First-principles data

With DFT-HSE06, we obtain for TiSi2O6 (No. 5) (cell parameters taken from Si2GeO6) a theoretical smallest direct gap of 6.299 eV.

Calculations on indium nitride with DFT-HSE06 yield a theoretical smallest direct gap of 0.710 eV. Experiment gives InN (P63mc) a band gap of 0.7 eV (300 K, direct).

With DFT-PBEsol, we obtain for Rb4TiPtH12 (No. 164) a theoretical smallest direct gap of 0.918 eV.

With HSE06@PBE, we obtain for ordered ZnS0.75Se0.25 (No. 156) (applied [0001]–[1-100] shear of +3.6%) a theoretical smallest direct gap of 2.460 eV.

Calculations on a sheet of Bi3SbS3Te3 (-1% biaxial strain in its plane) with HSE06@PBE yield a theoretical smallest direct gap of 1.607 eV.

With HSE06@PBE, we obtain for hydrogen (No. 65) a theoretical smallest direct gap of 10.34 eV. Measurements on H2 (solid, P63/mmc) find a band gap of 15.0 eV (solid molecular hydrogen).

Calculations on rutile (titanium dioxide) with TPSS yield a theoretical smallest direct gap of 1.883 eV. In experiments on it, the smallest direct gap is 3.2 eV (rutile).

With GFN1-xTB (tight binding), we obtain for Si2GeN4 (No. 11) (uniaxially strained by -1% along [100]) a theoretical smallest direct gap of 3.947 eV.

With r2SCANh, we obtain for Be3ZnS3Se (No. 160) a theoretical smallest direct gap of 3.920 eV.

With GFN1-xTB (tight binding), we obtain for B2NAs (No. 115) (+1% (110) biaxial strain) a theoretical smallest direct gap of 2.209 eV.

Calculations on PbCaHf2O6 (No. 121) with r2SCAN+rVV10 yield a theoretical smallest direct gap of 3.883 eV.

Calculations on HfZr3O8 (P-4m2) with GW (G₀W₀@PBE) yield a theoretical smallest direct gap of 5.712 eV.

With DFT-PBEsol, we obtain for ordered Ga0.5Al0.5N (No. 187) a theoretical smallest direct gap of 1.869 eV.

Calculations on ordered Sn0.25Si0.75O2 (No. 5) with DFT-r2SCAN yield a theoretical smallest direct gap of 4.245 eV.

Calculations on ordered Mg0.25Cd0.25Zn0.5S (No. 156) (under biaxial strain of +1.5% in the (0001) plane, other dimensions fixed) with AM05 yield a theoretical smallest direct gap of 1.627 eV.

Calculations on ordered Cd0.5Zn0.5Al2O4 (No. 216) (pressure: 20 GPa) with DFT-r2SCAN yield a theoretical smallest direct gap of 4.438 eV.

Calculations on HfO2 (P3121) with HSE06@PBE yield a theoretical smallest direct gap of 6.125 eV. In experiments on HfO2 (monoclinic, P21/c), the smallest direct gap is 5.61 eV (powder, 300 K, diffuse reflectance).

Calculations on Ba2SrSn3O9 (No. 123) with PBEsol+U yield a theoretical smallest direct gap of 0.792 eV.

With PBE+D3(BJ), we obtain for BiSbSeTe2 (Cm) (remark: doubtful: the gap is so narrow that the bands may be crossed or inverted) a theoretical smallest direct gap of 0.171 eV.

Calculations on Ba2TiSnO6 (No. 25) with GW (G₀W₀@PBE) yield a theoretical smallest direct gap of 3.638 eV.

With DFT-PBE, we obtain for LiAgCl2 (P3m1) a theoretical smallest direct gap of 2.380 eV.

With PBE0@PBE, we obtain for ordered Ga0.75Al0.25P (No. 38) a theoretical smallest direct gap of 3.048 eV.

Calculations on In2AlGaO6 (R3) with BLYP yield a theoretical smallest direct gap of 2.087 eV.

With DFT-PBE, we obtain for MgSnO2 (No. 160) a theoretical smallest direct gap of 0.639 eV.